First-principles data

Sn2SSe (Pmm2, orthorhombic) was studied in SevenNet-0 (machine-learned potential), where its mean atomic volume equals 27.0 A^3/atom. When unstrained CsAuI3 (I4/mmm) is measured, the volume is 41.49 Å³/atom (297 K, diffraction). tetragonal CsAuI3 (I4/mmm, tetragonal) (-1.2% equibiaxial strain in (100)) was studied in GGA-PBE, where its mean atomic volume equals 44.2 A^3/atom. Within PET-OMAD-S (machine-learned potential), Ti4C3 (R-3m, rhombohedral) is found to have a mean atomic volume of 12.5 A^3/atom. Experiment gives unstrained IrGe (Pnma) a volume of 15.37 Å³/atom (diffraction). Within PET-OMat-S (machine-learned potential), IrGe (Pnma, orthorhombic) (-1% equibiaxial strain in (001)) is found to have a mean atomic volume of 15.9 A^3/atom. Sn2WMoS8 (Pmm2) was studied in PBE+D3(BJ), where its mean atomic volume equals 19.5 A^3/atom. Cd3HgTe4 (P3m1, trigonal) (+0.5% equibiaxial strain in (0001)) was studied in PET-OMAD-S+D3(BJ) (machine-learned potential), where its mean atomic volume equals 33.2 A^3/atom. Within r²SCAN, Nb4TiCN4 (R3m, rhombohedral) (external pressure of 7.5 GPa) is found to have a mean atomic volume of 10.4 A^3/atom. BaCuO2 (Cmcm) was studied in GGA-PBE, where its mean atomic volume equals 17.5 A^3/atom. MnCl3 (manganic chloride) (P3_212, trigonal) was studied in r2SCAN+rVV10 (remark: not the ground state; doubtful: the cells may differ in a second way, such as a distortion that only some of them made, so their differences needn't come from the stated change), where its mean atomic volume equals 23.0 A^3/atom. MgCoO2 (Pmc2_1, orthorhombic) (-0.75% equibiaxial strain in (001)) was studied in PET-OMat-S (machine-learned potential), where its mean atomic volume equals 12.2 A^3/atom. Experimentally, Sn (I41/amd) has a volume of 27.06 Å³/atom (298 K, diffraction). Sn (elemental tin) (Fm-3m, cubic) was studied in GGA-PBEsol, where its mean atomic volume equals 26.3 A^3/atom. TiTaNi2Si4 (P2/m, monoclinic) was studied in MACE-MPA-0 (machine-learned potential), where its mean atomic volume equals 13.6 A^3/atom. IrNi3Si4 (Cc, monoclinic) was studied in PET-OMat-S (machine-learned potential), where its mean atomic volume equals 12.8 A^3/atom. Co2Ni2Cu (R-3m, rhombohedral) (-1.5% equibiaxial strain in (0001)) was studied in PET-OMat-S (machine-learned potential), where its mean atomic volume equals 10.8 A^3/atom. Within rev-vdW-DF2, MnPS3 (manganese thiophosphate) (C2/m, monoclinic) is found to have a mean atomic volume of 19.9 A^3/atom. Cd2Zn3S3Se2 (R3m) (+1.6% biaxial strain in the (0001) plane) was studied in LDA, where its mean atomic volume equals 22.4 A^3/atom. Within GGA-PBEsol, alpha-Rh2As is found to have a mean atomic volume of 15.3 A^3/atom. Hf5CAs4 (R-3m, rhombohedral) was studied in GGA-PBEsol, where its mean atomic volume equals 17.7 A^3/atom. Within GGA-PBE, Sn3Bi2 (Pn-3m, cubic) ([111] axis strained uniaxially by +1.5%) is found to have a mean atomic volume of 39.2 A^3/atom. Within r²SCAN, SrGeTeS6 (P312, trigonal) is found to have a mean atomic volume of 25.0 A^3/atom. Sr2RuTaO6 (P4/mmm, tetragonal) was studied in AM05, where its mean atomic volume equals 12.6 A^3/atom. Within GGA-PBEsol, Pb3Bi2 (P-3m1, trigonal) is found to have a mean atomic volume of 35.9 A^3/atom. Within PET-OMat-S (machine-learned potential), Ir2Pd (I4/mmm, tetragonal) (-0.8% equibiaxial strain in (001)) is found to have a mean atomic volume of 14.7 A^3/atom. Within LDA, Ge3Si (P-6m2, hexagonal) is found to have a mean atomic volume of 21.2 A^3/atom.